Calculated properties

Co$_7$Li$_4$O$_{16}$ (P2$_1$, monoclinic) / vdW-DF2 / largest spin moment on one atom 2.648 μB
Ba$_3$MnO$_6$Sb$_2$ (P-3m1, trigonal), under 3 GPa / HSE06 / largest spin moment on one atom 4.468 μB
BaFeO$_6$Sc$_2$ (R-3, rhombohedral) / LAK / largest spin moment on one atom 1.908 μB
CaSc2FeSe6 (R-3) / sX-LDA / largest spin moment on one atom 4.322 μB
neodymium gallate (NdGaO$_3$) (Pnma, orthorhombic), under biaxial strain of +3% in the (001) plane / PBE0 / largest spin moment on one atom 2.832 μB [lab value: unstrained NdGaO3 (Pnma): ordered moment = 1.1 μB (for Nd, powder neutron diffraction)]
AgF$_6$HoRb$_2$ (I4/m, tetragonal) / HSE06 / largest spin moment on one atom 3.928 μB
LaMnO$_6$Sb (P312, trigonal), under biaxial strain of +1% in the (0001) plane / HISS / largest spin moment on one atom 2.821 μB
Ba$_2$LuO$_6$Ru (Fm-3m, cubic), initial structure: R-3 / HSE06 (remark: not the ground state) / largest spin moment on one atom 2.141 μB / energy relative to the Fm-3m structure 0.00 meV/atom [lab value: ordered moment = 2.43 μB (for Ru, with the magnetic form factor of Zr⁺, at 5 K, by neutron diffraction, on a powder)]